{"formula": "K3ScSi2O7", "sg": "#194", "xc": "r2SCAN+rVV10", "volumetric mass density [g/cc]": 2.95, "ΔE vs. competing phases [meV per atom]": -47, "cohesive energy (E_coh) [eV per atom]": 5.77}
{"formula": "Sr8MgMn3Ge8O4S24", "sg": "#82", "xc": "HSE06", "computed band gap Eg [eV]": 3.44}
{"formula": "melilite-type Sr2MgGe2O7", "xc": "the study of doping limits (r2SCAN, against HSE06's band edges)", "n-type Fermi-level limit below EC [eV]": 0.35, "p-type Fermi level limit above Ev [eV]": 2.03, "doping limit (lesser of n-type and p-type) [eV]": 0.35}
{"formula": "α-Cu(IO3)2", "case": "(11-1) surface plane", "xc": "r2SCAN+U+rVV10", "remark": "may be polar", "surface energy γ [J/m²]": 0.70}
{"formula": "MgSn2O5", "sg": "#63", "case": "temperature: 300, carriers: electrons, doping: 19", "xc": "r2SCAN", "AMSET electron mobility along the second-best axis at room temperature [cm²/Vs]": 172, "relative contribution of polar optical phonons to electron scattering in the pure crystal at room temperature [%]": 97, "polar optical phonon scattering rate of electrons in the pure crystal at room temperature [per ps]": 32.9, "μe (n = 10¹⁹ cm⁻³, 300 K, AMSET) [cm²/Vs]": 117, "electrical conductivity σ calculated with AMSET for 10¹⁹ cm⁻³ electron doping at room temperature [S/cm]": 188, "n-type PF_max at room temperature (AMSET, best axis) [μW/(cm K²)]": 3.5}
{"formula": "YCoSn", "sg": "#62", "case": "V_Y^{0} center", "xc": "r2SCAN", "vacancy-induced change in total magnetic moment [μB]": 0.38}
{"formula": "MoGeAs", "sg": "C2/m", "case": "(20-1) surface", "xc": "the study of adsorption in HSE06 (starting from r2SCAN's structures)", "E_ads of CO (HSE06) [eV]": -1.401}
{"formula": "LuScSi", "sg": "#139", "xc": "r2SCAN", "enthalpy of formation [eV per atom]": -0.68}
{"formula": "orthorhombic perovskite CaIrO3", "xc": "r2SCAN", "atomic volume [Å³ per atom]": 11.4, "observed": "CaIrO3 (Cmcm): volume = 11.34 Å³/atom (diffraction)"}
{"formula": "SbSe2", "sg": "#12", "xc": "optB86b-vdW", "interlayer sliding barrier [meV/Å^2]": 2.36, "sliding barrier ΔE_slide (larger value if there are two inequivalent gaps) [meV/Å^2]": 2.36}
{"formula": "KBS2", "sg": "#167", "case": "start: r²SCAN", "xc": "G₀W₀@r2SCAN", "minimum direct G0W0 band gap (r2SCAN starting point) [eV]": 4.97, "difference between the direct and fundamental band gaps (G0W0 from r2SCAN) [eV]": 0.00}
{"formula": "GeSe", "sg": "#63", "xc": "optB86b-vdW", "volumetric mass density [g/cc]": 5.52, "ΔE vs. competing phases [meV per atom]": 32, "observed": "GeSe (orthorhombic, Pnma): density = 5.52 g/cm³"}
{"formula": "Hf4CN2", "sg": "#15", "case": "(001) surface plane", "xc": "the study of adsorption in HSE06+D4 (starting from r2SCAN's structures)", "CO adsorption energy (HSE06+D4) [eV]": -3.926}
{"formula": "CuCd2BSe4", "sg": "#82", "xc": "r2SCAN+rVV10", "computed min. direct gap [eV]": 0.85}
{"formula": "Re2Co21B6", "sg": "#225", "xc": "r2SCAN", "volumetric mass density [g/cc]": 9.95, "ΔE vs. competing phases [meV per atom]": 34, "cohesive energy (E_coh) [eV per atom]": 5.32, "electronic DOS g(EF) [per eV per atom]": 0.95}
{"formula": "Rb3GdBr6", "sg": "#5", "xc": "r2SCAN", "enthalpy of formation [eV per atom]": -2.05}